First-principles data

| Compound | Space group | Case | lab value | Method | Remark | Result |
|---|---|---|---|---|---|---|
| NiFe | R-3m | - | NiFe (alloy, Fm-3m): ordered moment = 2.6 μB (for Fe, neutron diffuse scattering) | PBE | - | density of states N(E) averaged over approximately EF ± 0.2 eV 0.844 states/eV per atom; average vF 3.648 10⁵ m/s; degree of spin polarisation around EF -54.26 %; largest local magnetic moment (spin contribution) 2.499 μB |
| zinc gallium aluminum oxide (Zn3GaAlO6) | R3m | - | - | PBEsol | - | cell length a 3.156 angstrom; c-axis lattice parameter 41.57 angstrom; calculated density 5.402 g/cm^3; mean nearest-neighbour distance 1.941 angstrom; minimum distance from O to its nearest neighbors 1.822 angstrom; distance from oxygen to the furthest atom in its first coordination sphere 2.032 angstrom |
| intermetallic Fe2CoNi | P4/mmm | - | - | PBEsol | doubtful | c-axis lattice parameter 5.312 angstrom |
| cadmium mercury chloride (CdHgCl4) | C2/m | - | - | PBE+D3(BJ) | without LO-TO splitting | highest Γ-point phonon frequency 217 cm⁻¹ |
| gallium aluminum oxide (Ga3AlO6) | R3 | biaxially strained by +2% in the (0001) plane, cell otherwise fixed | - | PBE | - | directionally averaged hole effective mass (harmonic mean) 1.656 m₀; strain energy 11.60 meV/atom; half-trace of the in-plane stress tensor (compression negative) 9.737 GPa |
| magnesium silicon nitride | P3m1 | - | - | PBEsol | - | formation enthalpy -0.9 eV atom⁻¹ |
| magnesium cadmium bromide (MgCdBr4) | - | sheet | - | LDA | - | IP 7.2 eV |
| calcium ruthenium trioxide | I4/mcm | - | - | SevenNet-l3i5 (machine-learned potential) | without LO-TO splitting | highest Γ-point phonon frequency 583 cm⁻¹ |
| TaSi2CGe2 | P3m1 | on the lattice of PbSi2CGe2 | - | PBEsol | - | mean nearest-neighbour distance 2.274 angstrom; average distance from the Ta site to its 10 nearest neighbors 3.015 angstrom |
| SbTaCl8 | Cmmm | at 0.5 GPa | - | optB88-vdW | - | atomic volume 27 Å³/atom |
| Ga2SbAs | P-4m2 | biaxially strained by +3% in the (100) plane, cell otherwise fixed | - | MACE-MPA-0 (machine-learned potential) | - | strain energy 17.91 meV/atom; half-trace of the in-plane stress tensor (compression negative) 3.347 GPa |
| gallium antimonide | I-4m2 | -2.25% strain applied along the [110] axis | - | PET-MAD-S 1.6 (machine-learned potential) | - | lowest zone-center optical phonon frequency (negative if imaginary) 75.43 cm⁻¹ |
| Cd3S2Se | I4/mmm | - | - | PBE | - | calculated density 6.087 g/cm^3; mean nearest-neighbour distance 2.731 angstrom; cell length a 3.955 angstrom; c-axis lattice parameter 16.75 angstrom; average distance from the Cd site to its 6 nearest neighbors 2.795 angstrom |
| magnesium nickel oxide (MgNi2O3) | P-3m1 | (0001) in-plane biaxial strain of -3% | - | PET-OMat-S (machine-learned potential) | - | lowest zone-center optical phonon frequency (negative if imaginary) 167.4 cm⁻¹ |
| In2GeO2 | C2/c | - | - | PBE | - | density of states N(E) averaged over approximately EF ± 0.2 eV 0.280 states/eV per atom |
| rock salt zirconium nitride | Fm-3m | (001) in-plane biaxial strain of +1.5% | - | r2SCAN | - | density of states N(E) averaged over approximately EF ± 0.2 eV 0.334 states/eV per atom; average vF 10.10 10⁵ m/s; strain energy 10.04 meV/atom; half-trace of the in-plane stress tensor (compression negative) 8.525 GPa |
| intermetallic Mn2IrCo | C2/m | - | - | PBEsol | not the ground state | atomic volume 11 Å³/atom |
| lithium tin molybdenum oxide (Li2SnMoO6) | R-3 | (0001) in-plane biaxial strain of -1.5% | - | LDA | without LO-TO splitting | highest Γ-point phonon frequency 857 cm⁻¹ |
| W3MoS2Se6 | P3m1 | -3% uniaxial strain along [1-100], other dimensions held | - | GFN1-xTB (tight binding) | - | strain energy 9.761 meV/atom; σ (uniaxial, tension positive) -5.859 GPa |
| CdGeCO | P3m1 | - | - | MACE-MPA-0 (machine-learned potential) | - | atomic volume 15 Å³/atom |
| Ga4Sb3P | P-43m | - | - | PBEsol | - | estimated Vickers hardness (empirical correlation) 5.133 GPa; vL (polycrystal) 4.381 km s⁻¹; aggregate shear-wave velocity VS 2.524 km s⁻¹; ΘD (elastic) 280.7 K |
| ThCr2Si2-type LaCo2Si2 | - | - | - | PBE | without LO-TO splitting | highest Γ-point phonon frequency 370 cm⁻¹ |
| Ta3AlC2 | P63/mmc | +2% biaxial strain in the (0001) plane, other dimensions held | - | RPBE | - | computed bandgap energy 0.0 eV |
| ThInTe | P4/nmm | on the lattice of ThBiTe | - | r2SCAN | - | elastic modulus C33 83.49 GPa; elastic modulus C44 32.95 GPa; Hill-averaged Poisson ratio 0.252; vL (polycrystal) 3.366 km s⁻¹; aggregate shear-wave velocity VS 1.937 km s⁻¹; ΘD (elastic) 202.7 K |